First-principles data

* AlGaIn₃P₅ (space group Cm), 4 GPa: PET-OMat-S (machine-learned potential) mean atomic volume 22.8 Å³/atom
* GaLi₂ (space group Cmcm), uniaxially strained by +1% along [010]: PET-MAD-S 1.6 (machine-learned potential) mean atomic volume 15.4 Å³/atom [measured: unstrained GaLi2 (Cmcm): volume = 15.83 Å³/atom (diffraction)]
* AlYLi₂Se₂S₂ (space group C2): DFT (PBEsol) (remark: without LO-TO splitting) top zone-centre optical mode 416 cm⁻¹
* Rb2CaThS4 (space group P2/m): MACE-MPA-0 (machine-learned potential) formation energy from the elements -1.80 eV atom⁻¹
* Sc₃RbK₂Se₆ (space group Cm): PET-MAD-S 1.6+D3(BJ) (machine-learned potential) formation energy from the elements -1.90 eV atom⁻¹
* Pd₃W (space group I4/mmm), 2.5 GPa: EAM (force field) lowest ω_opt(Γ) (< 0 if imaginary) 118.7 cm⁻¹
* Al₂Cu₂SeSTe₂ (space group C2): DFT (LDA) calculated band gap 0.71 eV
* KInW₂O₈ (potassium indium double tungstate) (space group P3̄m1), using the RbInW₂O₈ cell parameters: DFT (PBEsol) lowest ω_opt(Γ) (< 0 if imaginary) 22.60 cm⁻¹, relative permittivity εr (electronic contribution, averaged over directions) 2.850, static refractive index n(0) averaged over directions 1.688, double refraction (ne − no) -0.043
* hexagonal-diamond germanium (space group P6₃/mmc), +0.8% (0001) biaxial strain: GFN1-xTB (tight binding) mean atomic volume 24.6 Å³/atom [measured: unstrained Ge (Fd-3m): volume = 22.64 Å³/atom (298 K, diffraction)]
* Cd₂Hg₂Se₃Te (space group Pm), +0.75% (100) biaxial strain: DFT (r2SCAN) maximum distance from Se to its first-shell neighbors 2.716 angstrom, εzz (z normal to the (100) plane) -0.637 %
* Zn₇S₃Te₄ (space group Imm2), +1.5% shear, axes [001] and [100]: Stillinger-Weber (force field) lowest ω_opt(Γ) (< 0 if imaginary) 44.33 cm⁻¹
* Ba3SrCo2Pd2N2 (space group Fmmm): DFT (PBEsol) mean atomic volume 21.4 Å³/atom
* ScTaO₄ (scandium orthotantalate) (space group I4₁/a): TASK (remark: doubtful) hole effective mass mh* harmonically averaged over directions 1.901 m0
* Al₄AgNiIr₂ (space group Cmmm): DFT (PBEsol) Debye temperature derived from elastic moduli 360.4 K
* Heusler AlRu₂Nb, +1.5% (001) biaxial strain: MS0 mean atomic volume 14.8 Å³/atom [measured: unstrained AlRu2Nb (Fm-3m): volume = 14.43 Å³/atom (diffraction)]
* TiSTe (space group P6̄m2): DFT (PBEsol) magnetic moment per atom 0.03 μ_B/atom